Calculated properties

PBE run on thortveitite-type Sc2Si2O7, -2% isotropic strain within the (001) plane finished: theoretical bandgap = 4.43 eV
HSEsol run on double perovskite Ba2NiMoO6 (space group Fm-3m) (remark: not the ground state) finished: theoretical bandgap = 3.24 eV
HSE06@PBE run on Pb2SiSe4 (space group No. 14), -1.5% isotropic strain within the (001) plane finished: theoretical bandgap = 1.85 eV
HSE06@PBE run on beta-Si3N4, +2% biaxial strain in (0001), no Poisson relaxation finished: theoretical bandgap = 5.76 eV [measured: unstrained Si3N4 (amorphous): band gap 5.0 eV (approximate value)]
PBEsol run on NaSi2N3 (space group No. 36), -1.6% uniaxial deformation along [010] finished: theoretical bandgap = 4.28 eV
revPBE run on In3PSb2 (space group P3m1) finished: theoretical bandgap = 0.00 eV
PBEsol run on CoMo (space group No. 187), with the lattice vectors of MoRu finished: theoretical bandgap = 0.00 eV
PBEsol run on PbInNb6 (space group No. 200), +1.5% isotropic strain within the (001) plane finished: theoretical bandgap = 0.00 eV
PBE run on ordered Cd0.25Zn0.75O (space group No. 38), +1% biaxial strain in (001), no Poisson relaxation finished: theoretical bandgap = 0.21 eV [measured: Cd0.25Zn0.75O (alloy, P63mc): band gap 2.46 eV (film, near-band-edge luminescence)]
r²SCAN run on Cu2InSb (space group No. 187) finished: theoretical bandgap = 0.00 eV
LDA run on ZnPbNCl (space group No. 156) finished: theoretical bandgap = 1.26 eV
r²SCAN run on Ta2O5 (space group No. 65) finished: theoretical bandgap = 2.68 eV [measured: Ta2O5 (phase not stated): band gap 4.2 eV (300 K)]
HSE06 run on SbNbS4 (space group P-6m2) finished: theoretical bandgap = 0.00 eV
HSE06@PBE run on MgNb2O6 (space group P-421m), +1.5% uniaxial strain along [110] finished: theoretical bandgap = 4.42 eV [measured: unstrained MgNb2O6 (Pbcn): optical gap 4.2 eV (single crystal, 15 K, optical absorption edge)]
rSCAN run on hexagonal BN, strained +0.75% in shear between [11-20] and [1-100] finished: theoretical bandgap = 4.04 eV [measured: unstrained BN (hexagonal, P63/mmc): band gap 5.8 eV (298 K)]
HSE03 run on NbLaBa2O6 (space group No. 12), -2.4% isotropic strain within the (010) plane finished: theoretical bandgap = 4.34 eV